r2SCAN+rVV10 predicts that tetragonal Lu2Al in I4/mcm, tetragonal has a largest atom-resolved magnetic moment of 0.14 Bohr magnetons, a saturation magnetic polarisation J_s of 0.12 T, a magnitude of the spin polarisation P at the Fermi energy of 1 % and an E(lowest non-FM order) − E(FM) of 5 meV per magnetic atom. r2SCAN predicts that FeGe2 in I4/mcm has a largest atom-resolved magnetic moment of 2.08 Bohr magnetons, a saturation magnetic polarisation J_s of 0.00 T, a magnitude of the spin polarisation P at the Fermi energy of 0.0 % and an E(lowest non-FM order) − E(FM) of -68 meV per magnetic atom. In the lab, it shows an ordered moment of 1.2 μB (for Fe). r2SCAN gives tetragonal TiTa7 in I4/mmm, tetragonal a largest atom-resolved magnetic moment of 0.63 Bohr magnetons, a saturation magnetic polarisation J_s of 0.00 T, a magnitude of the spin polarisation P at the Fermi energy of 0.0 % and an E(lowest non-FM order) − E(FM) of -3 meV per magnetic atom. r2SCAN gives PaNi5 in F-43m a largest atom-resolved magnetic moment of 0.29 Bohr magnetons, a saturation magnetic polarisation J_s of 0.13 T and a magnitude of the spin polarisation P at the Fermi energy of 71 %. r2SCAN predicts that orthorhombic TiPdAu2 in Pmmn, orthorhombic (remark: the magnetic order is undecided) has a largest atom-resolved magnetic moment of 0.37 Bohr magnetons, a saturation magnetic polarisation J_s of 0.00 T, a magnitude of the spin polarisation P at the Fermi energy of 0.0 % and an E(lowest non-FM order) − E(FM) of -5 meV per magnetic atom. r2SCAN predicts that In2NbO5 in Pnma (remark: the magnetic order is undecided) has a largest atom-resolved magnetic moment of 0.24 Bohr magnetons, a saturation magnetic polarisation J_s of 0.07 T, a magnitude of the spin polarisation P at the Fermi energy of 49 % and an E(lowest non-FM order) − E(FM) of 0.0 meV per magnetic atom. r2SCAN gives tetragonal YbRh2B2C in I4/mmm, tetragonal a largest atom-resolved magnetic moment of 0.43 Bohr magnetons, a saturation magnetic polarisation J_s of 0.00 T, a magnitude of the spin polarisation P at the Fermi energy of 0.0 % and an E(lowest non-FM order) − E(FM) of -12 meV per magnetic atom. r2SCAN+rVV10 predicts that monoclinic CrSeS in C2/m, monoclinic has a largest atom-resolved magnetic moment of 2.78 Bohr magnetons, a saturation magnetic polarisation J_s of 0.00 T and an E(lowest non-FM order) − E(FM) of -27.2 meV per magnetic atom. r2SCAN gives monoclinic Li6Cu5CoO12 in C2/m, monoclinic (remark: the magnetic order is undecided) a largest atom-resolved magnetic moment of 0.37 Bohr magnetons, a saturation magnetic polarisation J_s of 0.05 T, a magnitude of the spin polarisation P at the Fermi energy of 16 % and an E(lowest non-FM order) − E(FM) of -18 meV per magnetic atom. r2SCAN predicts that tetragonal Li7NbTe2 in P4/nmm, tetragonal has a largest atom-resolved magnetic moment of 0.22 Bohr magnetons, a saturation magnetic polarisation J_s of 0.00 T, a magnitude of the spin polarisation P at the Fermi energy of 0.0 % and an E(lowest non-FM order) − E(FM) of -13 meV per magnetic atom. r2SCAN gives tetragonal U2OsC2 in I4/mmm, tetragonal a largest atom-resolved magnetic moment of 0.90 Bohr magnetons, a saturation magnetic polarisation J_s of 0.00 T, a magnitude of the spin polarisation P at the Fermi energy of 0.0 % and an E(lowest non-FM order) − E(FM) of -18 meV per magnetic atom. r2SCAN gives tetragonal chromium sulfur bromide in P42/mmc, tetragonal a largest atom-resolved magnetic moment of 2.82 Bohr magnetons, a saturation magnetic polarisation J_s of 0.54 T and an E(lowest non-FM order) − E(FM) of 2 meV per magnetic atom. As measured, CrSBr (orthorhombic FeOCl-type, Pmmn) has an ordered moment of 3.09 μB (for Cr, 1.8 K, neutron powder diffraction). As measured, CrSBr (orthorhombic layered van der Waals, Pmmn) has a saturation moment per atom of 0.9167 μB (single crystal, in a saturating field, magnetization). r2SCAN gives tetragonal Mn3Pt in P-4m2, tetragonal a largest atom-resolved magnetic moment of 3.86 Bohr magnetons, a saturation magnetic polarisation J_s of 0.00 T, a magnitude of the spin polarisation P at the Fermi energy of 0.0 % and an E(lowest non-FM order) − E(FM) of -234 meV per magnetic atom. In experiments on Mn3Pt (Cu3Au type, Pm-3m), the ordered moment is 3 μB (for Mn, 77 K, atomically ordered). r2SCAN+rVV10 predicts that orthorhombic La3Si3F2 in Amm2, orthorhombic (remark: the magnetic order is undecided) has a largest atom-resolved magnetic moment of 0.23 Bohr magnetons, a saturation magnetic polarisation J_s of 0.05 T, a magnitude of the spin polarisation P at the Fermi energy of 17 % and an E(lowest non-FM order) − E(FM) of -0.1 meV per magnetic atom. r2SCAN gives tetragonal ScV2Ga4 in I4/mmm, tetragonal a largest atom-resolved magnetic moment of 1.57 Bohr magnetons, a saturation magnetic polarisation J_s of 0.00 T, a magnitude of the spin polarisation P at the Fermi energy of 0.0 % and an E(lowest non-FM order) − E(FM) of -115 meV per magnetic atom. r2SCAN+rVV10 predicts that tolbachite (cupric chloride) in C2/m, monoclinic has a largest atom-resolved magnetic moment of 0.57 Bohr magnetons, a saturation magnetic polarisation J_s of 0.00 T and an E(lowest non-FM order) − E(FM) of -11 meV per magnetic atom. In the lab, it shows an ordered moment of 0.5 μB (for Cu, at 2 K, by neutron diffraction, on a powder). r2SCAN predicts that trigonal Ti3CO in P3m1, trigonal has a largest atom-resolved magnetic moment of 0.54 Bohr magnetons, a saturation magnetic polarisation J_s of 0.00 T, a magnitude of the spin polarisation P at the Fermi energy of 0.0 % and an E(lowest non-FM order) − E(FM) of -11.7 meV per magnetic atom. r2SCAN predicts that monoclinic CrPSe3 in C2/m, monoclinic has a largest atom-resolved magnetic moment of 3.53 Bohr magnetons, a saturation magnetic polarisation J_s of 0.00 T and an E(lowest non-FM order) − E(FM) of -24 meV per magnetic atom. r2SCAN predicts that orthorhombic La2CoNiGa in Imm2, orthorhombic has a largest atom-resolved magnetic moment of 1.43 Bohr magnetons, a saturation magnetic polarisation J_s of 0.16 T, a magnitude of the spin polarisation P at the Fermi energy of 26 % and an E(lowest non-FM order) − E(FM) of 7.1 meV per magnetic atom. r2SCAN predicts that orthorhombic NbVB4 in Immm, orthorhombic has a largest atom-resolved magnetic moment of 0.73 Bohr magnetons, a saturation magnetic polarisation J_s of 0.00 T, a magnitude of the spin polarisation P at the Fermi energy of 0.0 % and an E(lowest non-FM order) − E(FM) of -14 meV per magnetic atom. r2SCAN gives Ac2Cu in R-3m a largest atom-resolved magnetic moment of 0.24 Bohr magnetons, a saturation magnetic polarisation J_s of 0.00 T and a magnitude of the spin polarisation P at the Fermi energy of 0.0 %. r2SCAN gives tetragonal MnCoGa2 in I4/mmm, tetragonal (remark: the magnetic order is undecided) a largest atom-resolved magnetic moment of 3.54 Bohr magnetons, a saturation magnetic polarisation J_s of 0.00 T, a magnitude of the spin polarisation P at the Fermi energy of 0.0 % and an E(lowest non-FM order) − E(FM) of -3 meV per magnetic atom. In experiments on MnCoGa2 (Fm-3m), the saturation moment per atom is 0.335 μB (5 K, magnetometry). r2SCAN+rVV10 predicts that NaOsCl6 in R-3 has a largest atom-resolved magnetic moment of 1.59 Bohr magnetons, a saturation magnetic polarisation J_s of 0.00 T and an E(lowest non-FM order) − E(FM) of -26 meV per magnetic atom. r2SCAN gives tetragonal YMgPb in P4/nmm, tetragonal a largest atom-resolved magnetic moment of 0.29 Bohr magnetons, a saturation magnetic polarisation J_s of 0.12 T, a magnitude of the spin polarisation P at the Fermi energy of 7 % and an E(lowest non-FM order) − E(FM) of 21 meV per magnetic atom. r2SCAN gives hexagonal lanthanum dihydride in P-62m, hexagonal a largest atom-resolved magnetic moment of 0.12 Bohr magnetons, a saturation magnetic polarisation J_s of 0.13 T and a magnitude of the spin polarisation P at the Fermi energy of 19 %. r2SCAN predicts that trigonal Li6NS in P-3m1, trigonal (remark: the magnetic order is undecided) has a largest atom-resolved magnetic moment of 0.21 Bohr magnetons, a saturation magnetic polarisation J_s of 0.03 T, a magnitude of the spin polarisation P at the Fermi energy of 47 % and an E(lowest non-FM order) − E(FM) of 0.0 meV per magnetic atom. r2SCAN gives cubic VMnFeNi in F-43m, cubic a largest atom-resolved magnetic moment of 3.51 Bohr magnetons, a saturation magnetic polarisation J_s of 1.19 T and a magnitude of the spin polarisation P at the Fermi energy of 23 %. r2SCAN+rVV10 predicts that Hf3V2Si3C in P63/mcm (remark: the magnetic order is undecided) has a largest atom-resolved magnetic moment of 0.48 Bohr magnetons, a saturation magnetic polarisation J_s of 0.00 T, a magnitude of the spin polarisation P at the Fermi energy of 0.0 % and an E(lowest non-FM order) − E(FM) of 0.0 meV per magnetic atom. r2SCAN gives half-Heusler TiRuSb in F-43m a largest atom-resolved magnetic moment of 0.54 Bohr magnetons, a saturation magnetic polarisation J_s of 0.17 T, a magnitude of the spin polarisation P at the Fermi energy of 47 % and an E(lowest non-FM order) − E(FM) of 16 meV per magnetic atom. r2SCAN predicts that rhombohedral perovskite PrNiO3 (remark: 4f moments left out) has a largest atom-resolved magnetic moment of 0.98 Bohr magnetons, a saturation magnetic polarisation J_s of 0.21 T, a magnitude of the spin polarisation P at the Fermi energy of 100 % and an E(lowest non-FM order) − E(FM) of 16 meV per magnetic atom. r2SCAN+U gives orthorhombic ferrous fluoride in Pbca, orthorhombic a largest atom-resolved magnetic moment of 3.49 Bohr magnetons, a saturation magnetic polarisation J_s of 0.00 T and an E(lowest non-FM order) − E(FM) of -11 meV per magnetic atom. As measured, FeF2 (P42/mnm) has an ordered moment of 4.05 μB (for Fe, at a low temperature). As measured, FeF2 (amorphous) has a saturation moment per atom of 1.3 μB (film, approximate; saturated at high field, below 21 K, magnetization). r2SCAN+U gives rhombohedral cobalt(II) titanate in R-3, rhombohedral a largest atom-resolved magnetic moment of 2.59 Bohr magnetons, a saturation magnetic polarisation J_s of 0.00 T and an E(lowest non-FM order) − E(FM) of -3 meV per magnetic atom. In the lab, it shows an ordered moment of 3.08 μB (for Co, at 1.5 K, by neutron diffraction, on a powder).